{"compound": "SrPbPI", "space_group": "Pmm2", "method": "revTPSS", "remark": "doubtful: it includes the strain energy of another functional's geometry", "formation energy [eV/atom]": -0.63}
{"compound": "Fe4As2O9", "space_group": "P21/c", "method": "PBE+U", "volume [Å³/atom]": 13.4}
{"compound": "ordered SnS0.5Se1.5", "system": "free-standing 2D crystal", "method": "r2SCAN", "remark": "doubtful", "ionization energy [eV]": 6.29}
{"compound": "rock-salt SiC", "space_group": "Fm-3m", "system": "+1.2% uniaxial strain along [111]", "method": "PBEsol", "volume [Å³/atom]": 8.4, "expt.": "unstrained SiC (R3m): volume = 10.33 Å³/atom (diffraction)"}
{"compound": "H2HfWO6", "space_group": "R-3", "system": "on the lattice of H2TiWO6", "method": "PBEsol", "mean distance to the nearest neighbour [Å]": 1.516, "mean distance from the Hf site to its 6 nearest neighbours [Å]": 2.044}
{"compound": "TiP2S6", "space_group": "Fdd2", "method": "MACE-MPA-0 (machine-learned potential)", "formation energy [eV/atom]": -0.61}
{"compound": "NbNI", "system": "sheet", "method": "PBEsol", "work function [eV]": 3.97}
{"compound": "In4Al2N5P", "space_group": "P3m1", "system": "on the lattice of Ga4Al2N5P", "method": "PBE+D3(BJ)", "density of states within about 0.4 eV of the Fermi level [states/eV per atom]": 0.035}